Ge3C (No. 186) was studied in r2SCAN meta-GGA (remark: without LO-TO splitting), where its highest optical phonon frequency at Γ equals 641 1/cm.
Within Buckingham (force field), anatase TiO2 (No. 141) (-2.25% axial strain along [001] at fixed cross-section) (remark: without LO-TO splitting) is found to have a highest optical phonon frequency at Γ of 839 1/cm. Measurements on unstrained TiO2 (anatase, I41/amd) find a highest zone-centre phonon of 639 cm⁻¹ (powder, Raman).
Rb2TeCl3Br3 (No. 160) was studied in DFT (PBE) (remark: without LO-TO splitting), where its highest optical phonon frequency at Γ equals 256 1/cm.
Within PW91, IrSn2 (No. 225) (at 1 GPa) (remark: without LO-TO splitting) is found to have a highest optical phonon frequency at Γ of 146 1/cm.
TiV (Cmmm) (on the lattice of TiNb) was studied in DFT (PBEsol) (remark: without LO-TO splitting), where its highest optical phonon frequency at Γ equals 188 1/cm.
An ultrathin sheet of AlSb was studied in DFT (PBEsol) (remark: without LO-TO splitting), where its highest optical phonon frequency at Γ equals 314 1/cm.
CdAs2 (No. 98) (under biaxial strain of +1% in the (001) plane) was studied in DFT (PBEsol) (remark: without LO-TO splitting), where its highest optical phonon frequency at Γ equals 252 1/cm.
An ultrathin sheet of SnO was studied in DFT (PBE) (remark: without LO-TO splitting), where its highest optical phonon frequency at Γ equals 508 1/cm.
Within DFT (PBEsol), AgBiO2 (No. 99) (at 1.5 GPa) (remark: without LO-TO splitting) is found to have a highest optical phonon frequency at Γ of 376 1/cm.
Sn3Ge2Si (No. 8) was studied in GFN1-xTB (tight binding) (remark: without LO-TO splitting), where its highest optical phonon frequency at Γ equals 364 1/cm.
Ba2ZrTiO6 (No. 225) (at 5 GPa) was studied in DFT (PBE) (remark: without LO-TO splitting), where its highest optical phonon frequency at Γ equals 785 1/cm.
Cu2CoAuP2 (Pmn21) was studied in PET-OMat-S (machine-learned potential) (remark: without LO-TO splitting), where its highest optical phonon frequency at Γ equals 380 1/cm.
Within DFT (PBEsol), AlN (at 10 GPa) (remark: without LO-TO splitting) is found to have a highest optical phonon frequency at Γ of 753 1/cm. In the lab, AlN (F-43m) shows a highest zone-centre phonon of 646 cm⁻¹ (film, infrared spectroscopic ellipsometry).
Within PET-OMat-S (machine-learned potential), Al2AsBi (No. 156) (remark: without LO-TO splitting) is found to have a highest optical phonon frequency at Γ of 337 1/cm.
Bi2IrMnO6 (P4mm) was studied in MACE-MPA-0 (machine-learned potential) (remark: doubtful: it relaxed to a cell whose proportions differ from the given one's by over 8%; without LO-TO splitting), where its highest optical phonon frequency at Γ equals 633 1/cm.
Within PET-OMat-S (machine-learned potential), PbVNSb (P3m1) (remark: without LO-TO splitting) is found to have a highest optical phonon frequency at Γ of 523 1/cm.